## triclinic Zr2CoAgF11 (space group P-1, #2)
r2SCAN results
maximum atom-resolved spin moment: 2.800 Bohr magnetons

## tetragonal AlRuBi2O6 (space group P4/mmm, #123)
PBEsol results
density of states within about 0.2 eV of the Fermi energy: 0.360 states/eV per atom

## trigonal ordered In0.25Ga0.75S (space group P3m1, #156)
rev-vdW-DF2 results
orientationally averaged effective hole mass (harmonic average): 0.344 m0

## SiGe (space group P-6m2)
PBEsol results
bulk modulus B: 82 GPa

## rhombohedral Fe2LaAlO6 (space group R3, #146)
mBJ results
maximum atom-resolved spin moment: 3.991 Bohr magnetons

## Cs2SrV4O12 (space group P4/mmm)
TPSS results
atomic volume: 19 Å^3/atom
experimental value: volume 18.40 Å³/atom (diffraction)

## orthorhombic NbTi2HfO8 (space group Imm2, #44)
WC results
magnetic moment: 0.1 μ_B/atom

## monoclinic MoNbTaSi6 (space group P2, #3)
LAK results
density of states within about 0.4 eV of the Fermi energy: 0.289 states/eV per atom

## beta-bismuth monoiodide, +1.5% uniaxial deformation along [100]
r²SCAN+D3(BJ) results
remark: doubtful
orientationally averaged effective hole mass (harmonic average): 0.792 m0

## tetragonal lutetium niobate (space group P-4m2, #115), lattice fixed to that of ScNbO4
PBE results
theoretical direct band gap: 2.013 eV

## rhombohedral Al3Ga2N4As (space group R3m, #160)
LDA results
remark: doubtful
density of states within about 0.2 eV of the Fermi energy: 0.122 states/eV per atom

## GaIn3Se3S, nanosheet, biaxial in-plane strain ε = +1.2%
HSE06@PBE results
remark: doubtful
electron affinity χ: 4.3 eV